DFT results

Formula	Symmetry	Case	Method	Remark	Result	experiment
Mg$_{4}$MnCd$_{3}$S$_{4}$Te$_{4}$	Cm	ε_[010] = +3%, uniaxial	TPSSh	-	largest spin moment on one atom 4.442 μB	-
wolframite-type MnMoO$_{4}$	P2/c	biaxially strained by -2.25% in the (001) plane	r²SCAN	-	largest spin moment on one atom 4.335 μB; energy relative to the unstrained cell 7.941 meV/atom; mean in-plane stress, positive in tension -5.082 GPa	-
HfWVTe6	P3m1	-	HSE	-	largest spin moment on one atom 1.708 μB	-
Gd3NbO7	C2221	-	HSE	-	largest spin moment on one atom 6.845 μB	-
NbCoNiAl	F$\bar{4}$3m	-	MS-B86bl	doubtful	largest spin moment on one atom 1.249 μB	-
EuOI	P4/nmm	-	HSE06+D3(BJ)	-	largest spin moment on one atom 5.912 μB	-
barium manganese tungstate	Fm-3m	at 10 GPa	r²SCAN	-	largest spin moment on one atom 4.446 μB	Ba2MnWO6 (cubic double perovskite, Fm-3m) at ambient pressure: ordered moment = 4.5 μB (for Mn, 2 K, neutron powder diffraction)
CsPrS$_{2}$	R$\bar{3}$m	at a pressure of 1 GPa	HISS	-	largest spin moment on one atom 2.026 μB	-